Calculated properties

Calculations on Co2NiAl (#225) (uniaxial strain ∥ [111]: +1.6%, transverse dimensions constant) with BEEF-vdW yield a magnetic moment of 0.67 Bohr magnetons per atom. Calculations on Mg2GeO4 (I-42d) (-1.5% biaxial strain in the (001) plane) with HSE06 yield a calculated E_g (direct) of 5.191 eV, an E_strain of 2.310 meV per atom and an average in-plane stress (σ_xx + σ_yy)/2 (tensile > 0) of -1.890 GPa. In experiments on Mg2GeO4 (spinel, Fd-3m), the optical gap is 5.1 eV (film, spectroscopic ellipsometry). Calculations on TiCo2Sn (#123) (+0.5% (001) biaxial strain) with PBEsol yield a density of states N(E) averaged over approximately E_F ± 0.2 eV of 0.760 states/eV per atom, a mean Fermi speed of 1.950 10⁵ m/s, a spin polarization near the Fermi level of -29.92 %, a largest local spin magnetic moment μ_spin of 0.753 Bohr magnetons, an E_strain of 0.678 meV per atom and an average in-plane stress (σ_xx + σ_yy)/2 (tensile > 0) of 1.493 GPa. Experiment gives unstrained TiCo2Sn (Fm-3m) an ordered moment of 1.03 μB (for Co, Moment per Co). Calculations on C12H12Sb2S2 (#2) (under 3 GPa) with HSE12s yield a calculated E_g (direct) of 1.951 eV. Calculations on Cu2InBi (#25) with PET-OMat-S (machine-learned potential) yield an E_form of 0.24 eV/atom. With HSE06+D3, we obtain for Sn2PtS3Se3 (#156) a calculated energy band gap of 1.00 eV. Calculations on Ta4N5 (#87) (-1% (100) biaxial strain) with LDA yield a density of states N(E) averaged over approximately E_F ± 0.2 eV of 0.178 states/eV per atom. Calculations on RuCu4Ag4 (#139) with HISS yield a density of states N(E) averaged over approximately E_F ± 0.2 eV of 0.244 states/eV per atom, a spin polarization near the Fermi level of -18.57 % and a largest local spin magnetic moment μ_spin of 1.757 Bohr magnetons. Calculations on U2Fe2Ga (#127) with PET-OMat-S (machine-learned potential) yield a volume of 16.6 Å³/atom. Calculations on CdPb4S4Se (R3m) (+0.75% uniaxial strain along [11-20]) with r2SCAN (remark: doubtful) yield a conduction-band effective mass of 0.19 m0. With r2SCAN, we obtain for RuIr3O8 (#71) (-1% (100) biaxial strain) a volume of 10.5 Å³/atom. With MACE-MPA-0 (machine-learned potential), we obtain for MgCdZnTe3 (#186) a Voigt–Reuss–Hill shear modulus of 14.31 GPa, a VRH Young's modulus of 38.10 GPa, an elastic tensor component C11 of 57.88 GPa, an elastic tensor component C12 of 30.79 GPa, an elastic tensor component C13 of 22.93 GPa and an elastic tensor component C33 of 69.80 GPa. With HSEsol, we obtain for RbAlAsH (P63mc) a conduction-band effective mass of 0.39 m0. Calculations on B2Al4N3As3 (#156) with PET-OMat-S (machine-learned potential) (remark: without LO-TO splitting) yield a highest-frequency Γ mode without LO–TO splitting of 1041 1/cm. Calculations on Co2Pt2Ni3 (Cmmm) with r2SCAN yield a calculated energy band gap of 0.00 eV. With r2SCAN, we obtain for Bi2S3 (#56) (remark: doubtful) a conduction-band effective mass of 0.36 m0. Experimentally, Bi2S3 (Pnma) has an electron mass of 0.76 m_e (polycrystal, 3.4e+19 carriers per cm³, 295 K). Calculations on C12H8O4S4 (#20) (+1.2% (001) biaxial strain) with r²SCAN+D3(BJ) yield an a-axis lattice constant of 3.984 Å, a length of lattice vector b of 30.12 Å, a c-axis lattice parameter of 10.21 Å, a mass per unit volume of 1.868 g/cm3, a mean distance to the closest neighbouring atom of 1.263 Å and a shortest O–neighbor distance in the first coordination shell of 0.973 Å. As measured, C12H8O4S4 (C2221) has a = 3.999, b = 29.96, c = 10.493 Å (293 K, diffraction, on the paper's own axes). Calculations on Rh2CoAl4 (#123) with PBEsol yield a lowest Γ-point phonon frequency excluding acoustic modes (imaginary reported as negative) of 130.0 1/cm. With PBEsol, we obtain for Ag3BiO4 (P-43m) a volume of 16.7 Å³/atom. With r2SCAN, we obtain for CuHfN2 (I41/amd) a mass per unit volume of 9.894 g/cm3, a mean distance to the closest neighbouring atom of 2.125 Å, an a-axis lattice constant of 4.207 Å, a c-axis lattice parameter of 10.24 Å and a ⟨d_NN⟩ (Cu site, 4-fold coordination) of 2.125 Å. Calculations on Zr2CoZn (P4/mmm) with r2SCAN (remark: not the ground state; doubtful) yield a calculated energy band gap of 0.00 eV. With r²SCAN+rVV10, we obtain for La4CoBiSb (#38) (uniaxially strained by -1.5% along [100]) a volume of 29.5 Å³/atom. With MACE-MPA-0 (machine-learned potential), we obtain for Sr4CaO5 (#87) an elastic tensor component C44 of 56.62 GPa, a Hill-averaged Poisson ratio of 0.226, a longitudinal wave speed c_L in a polycrystal of 5.994 km/s, an isotropic aggregate V_S of 3.565 km/s and a θ_D^el of 458.1 K. Calculations on VNi (#166) with r²SCAN+rVV10 yield an E_form of 0.02 eV/atom. With rev-vdW-DF2, we obtain for TiW3S7Se (#156) a density of states N(E) averaged over approximately E_F ± 0.4 eV of 0.173 states/eV per atom. With r2SCAN, we obtain for SiGeO4 (P21/c) (on the lattice of TiGeO4) a calculated E_g (direct) of 1.868 eV. With r2SCAN, we obtain for zircon-type LuVO4 (#141) (uniaxially strained by -0.5% along [110]) (remark: doubtful) a hole effective mass (harmonic mean over directions) of 6.456 m0. With PBEsol, we obtain for Hf2PtNiSi2 (#160) (remark: without LO-TO splitting) a highest-frequency Γ mode without LO–TO splitting of 316 1/cm. Calculations on ZrTaSTe3 (#156) with r²SCAN+D3(BJ) yield an a-axis lattice constant of 3.733 Å, a c-axis lattice parameter of 13.23 Å, a mass per unit volume of 7.144 g/cm3 and a mean distance to the closest neighbouring atom of 2.740 Å. Calculations on CrSeS (#156) with rev-vdW-DF2 yield a bulk elastic modulus of 48 GPa. With PBEsol, we obtain for Fr2Cu2Br3Cl3 (#166) an E_form of -1.06 eV/atom. Calculations on CH4N2Se (#129) (under 1 GPa) with SOGGA11 yield a hole effective mass (harmonic mean over directions) of 2.261 m0.